formula	symmetry	case	theory	result	measured
C40 VSi$_{2}$	P6$_{4}$22	-0.8% uniaxial strain along [11-20]	r2SCAN meta-GGA	electronic DOS in a window of about ±0.2 eV centered on the Fermi energy 0.546 states/eV per atom; strain energy 1.038 meV/atom; applied uniaxial stress (σ > 0 for tension) -3.155 GPa	-
hexagonal Hf$_{2}$S	P6$_{3}$/mmc	-2.4% biaxial strain in the (0001) plane, other dimensions held	DFT (PBE)	electronic DOS in a window of about ±0.2 eV centered on the Fermi energy 0.437 states/eV per atom; strain energy 21.50 meV/atom; ⟨σ$_{∥}$⟩ (tension positive) -7.663 GPa	-
cubic Ni	Im-3m	-	DFT-LDA	electronic DOS in a window of about ±0.2 eV centered on the Fermi energy 1.912 states/eV per atom; mean Fermi speed 2.825 10⁵ m/s; maximum site-projected spin moment 0.001 Bohr magnetons	Ni (Fm-3m): ordered moment = 0.6 μB (for Ni, reduced to saturation at 0 K)
orthorhombic Fe$_{2}$RhCo	Cmcm	-1.5% biaxial strain in the (001) plane	DFT (PBE)	electronic DOS in a window of about ±0.2 eV centered on the Fermi energy 0.905 states/eV per atom; spin polarization ratio near the Fermi energy -73.06 %; maximum site-projected spin moment 2.934 Bohr magnetons; ⟨σ$_{∥}$⟩ (tension positive) -5.693 GPa	-
monoclinic Sn$_{4}$SiGe$_{3}$	Cm	-	r2SCAN meta-GGA	electronic DOS in a window of about ±0.2 eV centered on the Fermi energy 0.065 states/eV per atom	-
ReCoNiAl	P4mm	-	DFT (PBEsol)	electronic DOS in a window of about ±0.2 eV centered on the Fermi energy 0.777 states/eV per atom; mean Fermi speed 2.665 10⁵ m/s	-
Mn2AlB2 MAB phase	Cmmm	-	r2SCAN meta-GGA	electronic DOS in a window of about ±0.2 eV centered on the Fermi energy 0.326 states/eV per atom; spin polarization ratio near the Fermi energy 64.14 %; maximum site-projected spin moment 0.542 Bohr magnetons	ordered moment = 0.71 μB (for Mn, at 1.6 K, by neutron diffraction)
YCd3Si2	P6/mmm	-	DFT (PBEsol)	electronic DOS in a window of about ±0.2 eV centered on the Fermi energy 0.446 states/eV per atom	-
monoclinic Ni$_{3}$GeO$_{4}$	Cm	+1% uniaxial strain along [001]	rev-vdW-DF2	electronic DOS in a window of about ±0.2 eV centered on the Fermi energy 0.455 states/eV per atom; spin polarization ratio near the Fermi energy -23.37 %; maximum site-projected spin moment 1.434 Bohr magnetons; strain energy 0.309 meV/atom; applied uniaxial stress (σ > 0 for tension) 1.215 GPa	-
MnCoS2	R-3m	-	WC	electronic DOS in a window of about ±0.2 eV centered on the Fermi energy 0.717 states/eV per atom; mean Fermi speed 3.196 10⁵ m/s; spin polarization ratio near the Fermi energy -45.55 %; maximum site-projected spin moment 3.798 Bohr magnetons	-
orthorhombic PdAuBi$_{8}$	C222	-	r2SCAN meta-GGA	electronic DOS in a window of about ±0.2 eV centered on the Fermi energy 0.553 states/eV per atom	-
monoclinic C$_{2}$GeSi	C2/m	-	DFT (PBEsol)	electronic DOS in a window of about ±0.2 eV centered on the Fermi energy 0.159 states/eV per atom	-
tetragonal SnCdSe$_{2}$	P4/mmm	+1.2% uniaxial strain along [001]	MS2	electronic DOS in a window of about ±0.2 eV centered on the Fermi energy 0.193 states/eV per atom; strain energy 1.275 meV/atom; applied uniaxial stress (σ > 0 for tension) 1.385 GPa	-
CdI2-type IrTe$_{2}$	-	+0.75% uniaxial strain along [11-20]	DFT (PBE)	electronic DOS in a window of about ±0.2 eV centered on the Fermi energy 0.591 states/eV per atom; mean Fermi speed 5.755 10⁵ m/s	-
rhombohedral AuInTeSe	R3m	on the lattice of AuBiTeSe	LAK	electronic DOS in a window of about ±0.2 eV centered on the Fermi energy 0.491 states/eV per atom; mean Fermi speed 5.041 10⁵ m/s	-
FeCoPdNi	Pmmm	-	DFT (PBEsol)	electronic DOS in a window of about ±0.2 eV centered on the Fermi energy 0.743 states/eV per atom; spin polarization ratio near the Fermi energy -58.03 %; maximum site-projected spin moment 2.850 Bohr magnetons	-
monoclinic Mn$_{2}$FeNi	P2/m	-	r2SCAN meta-GGA	electronic DOS in a window of about ±0.2 eV centered on the Fermi energy 0.778 states/eV per atom; mean Fermi speed 3.251 10⁵ m/s; spin polarization ratio near the Fermi energy -57.95 %; maximum site-projected spin moment 3.656 Bohr magnetons	-
orthorhombic PtCdGa$_{4}$Bi$_{4}$	C222	at 4.5 GPa	r2SCAN meta-GGA	electronic DOS in a window of about ±0.2 eV centered on the Fermi energy 0.428 states/eV per atom	-
trigonal SnGe$_{4}$Pb	P3m1	-	r2SCAN meta-GGA	electronic DOS in a window of about ±0.2 eV centered on the Fermi energy 0.095 states/eV per atom	-
fcc W	-	-	rev-vdW-DF2	electronic DOS in a window of about ±0.2 eV centered on the Fermi energy 1.273 states/eV per atom; mean Fermi speed 4.854 10⁵ m/s	-
TiMoCN	R3m	-	DFT (PBEsol)	electronic DOS in a window of about ±0.2 eV centered on the Fermi energy 0.391 states/eV per atom; mean Fermi speed 5.302 10⁵ m/s	-
tetragonal HfTa$_{2}$C$_{3}$	I4/mmm	-	DFT (PBE)	electronic DOS in a window of about ±0.2 eV centered on the Fermi energy 0.293 states/eV per atom	-
hexagonal Hf$_{4}$ZnPbC$_{2}$	P-6m2	-	DFT (PBE)	electronic DOS in a window of about ±0.2 eV centered on the Fermi energy 0.392 states/eV per atom	-
B20 PtGa	-	on the lattice of PtAl	r2SCAN meta-GGA	electronic DOS in a window of about ±0.2 eV centered on the Fermi energy 0.205 states/eV per atom	-